Calculated properties

r²SCANh run on NbF5 (C2/m) finished: average volume per atom = 14 Å^3/atom [experimental value: volume 14.72 Å³/atom (diffraction)]
revPBE+D3 run on Tb4GaSbS9 (Aea2) (remark: 4f levels left out) finished: theoretical Eg = 2.2 eV [experimental value: band gap 2.44 eV (orthorhombic)]
PBE0 run on beta-Ag2Te (P2_1/c, No. 14) finished: theoretical minimum vertical gap between the valence and conduction bands = 0.56 eV
HSEsol run on cubic BaZrO3 (Pm-3m, No. 221) finished: theoretical minimum vertical gap between the valence and conduction bands = 4.94 eV [experimental value: smallest direct gap 5.3 eV (cubic perovskite, Gamma-Gamma)]
GGA-PBEsol run on otavite (CdCO3) (R-3c) finished: heat of formation = -1.4 eV atom⁻¹ [experimental value: formation enthalpy -750.6 kJ/mol (otavite, 298 K)]
r²SCAN run on filled skutterudite PrFe4P12 finished: heat of formation = -0.5 eV atom⁻¹
vdW-DF2 run on zinc blende AlP (F-43m, No. 216) finished: heat of formation = -0.9 eV atom⁻¹ [experimental value: formation enthalpy -164.4 kJ/mol (zincblende, 298.15 K)]
rev-vdW-DF2 run on RbFeMo2O8 (P-3m1, No. 164) finished: average volume per atom = 17 Å^3/atom
vdW-DF-cx run on α-GeTe finished: lattice parameter a = 4.179 Å, lattice parameter c = 10.567 Å [experimental value: a = 4.17, c = 10.71 Å (rhombohedral)]
revPBE run on NaClO3 (P2_13, No. 198) finished: bulk modulus B = 17 GPa [experimental value: bulk modulus 25.89 GPa (cubic, 298 K, adiabatic, from single-crystal constants, resonance)]
MS2 run on zinc blende HgSe finished: lattice parameter a = 6.151 Å [experimental value: a = 6.085 Å]
vdW-DF-cx run on Nd3Ga3Ge2O10S3 (P-62c) finished: average volume per atom = 15 Å^3/atom